Calculated properties

- Zr5Sb4 [P63/mcm]: r2SCAN bulk elastic modulus 113 GPa
- YPt2In [Fm-3m, cubic]: r2SCAN+rVV10 bulk elastic modulus 140 GPa
- boron suboxide [R-3m, rhombohedral]: r2SCAN bulk elastic modulus 237 GPa; vs measured: bulk modulus 230 GPa (polycrystal)
- Ba5OS4 [I4, tetragonal]: r2SCAN bulk elastic modulus 43 GPa
- palmierite-type Ba3Nb2O8: r2SCAN bulk elastic modulus 74 GPa
- delafossite silver ferrite [R-3m, rhombohedral]: r2SCAN+U bulk elastic modulus 149 GPa
- BaAs2 [Pc]: r2SCAN+rVV10 bulk elastic modulus 38 GPa
- CaAlSiO4(OH) [P212121]: r2SCAN bulk elastic modulus 146 GPa
- CaPd3Si2 [C2/m, monoclinic]: r2SCAN bulk elastic modulus 127 GPa
- brannerite-type MnV2O6 [C2/m]: r2SCAN+U+rVV10 bulk elastic modulus 107 GPa
- Li2GeTeO6 [R3, rhombohedral]: r2SCAN bulk elastic modulus 92 GPa
- BaMo6Se8 [R-3, rhombohedral]: r2SCAN bulk elastic modulus 55 GPa
- Co2Al5 [P63/mmc, hexagonal]: r2SCAN bulk elastic modulus 146 GPa
- Hg3BeSe4 [I-42m, tetragonal]: r2SCAN+rVV10 bulk elastic modulus 59 GPa
- Th3TlC2 [P63/mmc]: r2SCAN bulk elastic modulus 89 GPa
- MnNi4Ga3 [P4/mmm, tetragonal]: r2SCAN bulk elastic modulus 169 GPa